Calculated properties

[r2SCAN meta-GGA] Ca₂Zr₇O₁₆ (space group R3̄): static dielectric constant = 21.1
[r²SCAN and HSE06] gadolinium scandate (GdScO₃) (space group P6₃/mmc): electronic permittivity = 3.82, ionic permittivity = 16.8, refractive index = 1.95, birefringence = 0.009, reflectance below the gap = 0.104, electronic polarisability = 8.03 Å³ per formula unit; vs measured: GdScO3 (Pnma): refractive index = 2.17 (film, ellipsometry at 400 nm)
[r2SCAN meta-GGA] LaCuHf₂N₄ (space group Cmcm), T = 300 K: lattice thermal conductivity (a) = 7.5 W/(m K), lattice thermal conductivity (b) = 4.8 W/(m K), lattice thermal conductivity (c) = 3.6 W/(m K)
[r²SCAN + spin-orbit coupling] ordered Mg₀.₅Cd₀.₅Te (space group Pmc2₁), n-type conduction: highest power factor over relaxation time (300 K) = 1.6 ×10¹⁰ W/(m K² s), highest power factor over relaxation time (600 K) = 9.5 ×10¹⁰ W/(m K² s), highest power factor over relaxation time (900 K) = 24 ×10¹⁰ W/(m K² s)
[HSE06 + spin-orbit coupling] La3WO6(BO3) (space group P63), holes (remark: The holes are so heavy that they may hop rather than move in bands, which the calculation assumes): Seebeck coefficient at 300 K (doping 1e+18 per cm³) = 794 μV/K, Seebeck coefficient at 300 K (doping 1e+19 per cm³) = 596 μV/K, Seebeck coefficient at 300 K (doping 1e+20 per cm³) = 398 μV/K, Seebeck coefficient at 300 K (doping 1e+21 per cm³) = 202 μV/K
[r2SCAN meta-GGA] Ag2B2SeS3 (space group C2) (remark: signs depend on the cell's orientation): ions' part of the Pockels coefficient (r32) = -0.58 pm/V, ions' part of the Pockels coefficient (r61) = 0.72 pm/V, ions' part of the Pockels coefficient (r12) = 0.65 pm/V, ions' part of the Pockels coefficient (r43) = 0.16 pm/V, ions' part of the Pockels coefficient (r63) = -0.55 pm/V, ions' part of the Pockels coefficient (r52) = -0.40 pm/V
[r²SCAN + spin-orbit coupling] AuGeAs (space group C2) (remark: The undoped crystal's own electrons and holes change the coefficient by 10 μV/K or more up to 10¹⁹ per cm³ at 600 K and up to 10²⁰ at 900 K, and the second set's often at heavier doping and lower temperature too. Those values hang on the gap, and on giving electrons and holes the same relaxation time. r2SCAN usually makes a gap too narrow. HSE06 gives these bands a gap of 0.46 eV): undoped carriers of each sign (300 K) = 3.8e+16 per cm³, undoped carriers of each sign (600 K) = 2.2e+18 per cm³, undoped carriers of each sign (900 K) = 1.4e+19 per cm³
[r²SCAN+rVV10] antimony trisulfide (Sb₂S₃) (space group P2₁/c), T = 300 K: median speed (heat carriers along the best direction) = 1.5 km/s, median lifetime (heat carriers along the best direction) = 14 ps
[r2SCAN meta-GGA] cadmium metaarsenate (CdAs₂O₆) (space group P3̄1m), T = 300 K: frequency below which heat is carried in 100 nm grains (50%) = 127 cm-1, frequency below which heat is carried in 100 nm grains (90%) = 389 cm-1
[r²SCAN+U] Ca2CoTeO6 (space group P21/c), at 300 K: median free path (heat carriers) = 24 nm, median speed (heat carriers) = 3.4 km/s, median lifetime (heat carriers) = 6.4 ps
[HSE06 + spin-orbit coupling] SrLaTa₂O₃N₃ (space group P1), n-type conduction: highest power factor over relaxation time (300 K) = 5.8 ×10¹⁰ W/(m K² s), highest power factor over relaxation time (600 K) = 20 ×10¹⁰ W/(m K² s), highest power factor over relaxation time (900 K) = 40 ×10¹⁰ W/(m K² s)
[r2SCAN meta-GGA] LaScTeO₆ (space group P3̄1c): volume = 14.1 Å³/atom
[r²SCAN and r²SCAN+rVV10] BaMg5Sb4 (space group P-3m1): static dielectric constant = 21.0
[r2SCAN meta-GGA] half-Heusler YAuSn, T = 600 K: median free path (heat carriers) = 37 nm, median speed (heat carriers) = 2.1 km/s, median lifetime (heat carriers) = 15 ps
[r2SCAN meta-GGA] Y₂Bi₂O₇ (space group P2₁): spontaneous polarisation = 21.4 μC/cm², switching barrier upper bound = 74.5 meV/atom, polar well depth upper bound = 74.5 meV/atom, ideal switching field upper bound = 114 MV/cm, non-polar reference's energy above the crystal = 74.5 meV/atom
[r2SCAN meta-GGA] NdPdP (space group P6₃/mmc): highest phonon energy = 42 meV